DFT results

Measurements on bulk HfS0.5Se1.5 (alloy, P-3m1) find a band gap of 1.35 eV (300 K, optical absorption edge). At the rVV10 level, a 2D sheet of ordered HfS0.5Se1.5 (Pmn21, orthorhombic) (2L) shows a computed band gap of 0.58 eV.

At the HSE06+D3(BJ) level, a 2D sheet of PoSbBr (P3m1, trigonal) (3L) shows a computed band gap of 0.00 eV.

According to HISS, Pb3CdSeTe3(010) surface (Amm2, orthorhombic) (8.8-Å-thick slab) has a computed band gap of 1.65 eV.

At the HSE06 hybrid DFT level, Pd6Au5In(001) surface (Immm, orthorhombic) (12.5-Å-thick slab) shows a computed band gap of 0.00 eV.

According to HSE06 hybrid DFT, MgGa2GeN4 (Pmm2, orthorhombic) has a computed band gap of 2.35 eV.

At the r2SCAN+D3(BJ) level, a 2D sheet of WMo2Se6 (Cm, monoclinic) (2L) shows a computed band gap of 1.34 eV.

According to DFT (PBEsol), a (001) film of Ta2Rh2In (about 8 Å thick (on the ordered crystal's own axes), with Nb for the outermost Ta) has a computed band gap of 0.00 eV.

At the r2SCAN+D3(BJ) level, Ta2Mo3S10 (Cm, monoclinic) shows a computed band gap of 0.00 eV.

According to HSEsol, Fe2Ga3(0001) surface (P-3m1, trigonal) (14.6-Å-thick slab) has a computed band gap of 0.00 eV.

At the HISS level, Sn3S5Se (P31m, trigonal) shows a computed band gap of 2.58 eV.

According to HISS, Ru2CoAl3(100) surface (P4/nmm, tetragonal) (8.3-Å-thick slab) has a computed band gap of 0.00 eV.

At the HSE06 hybrid DFT level, a (11-20) thin film of diyttrium carbide (thickness ≈ 7 Å) shows a computed band gap of 0.00 eV.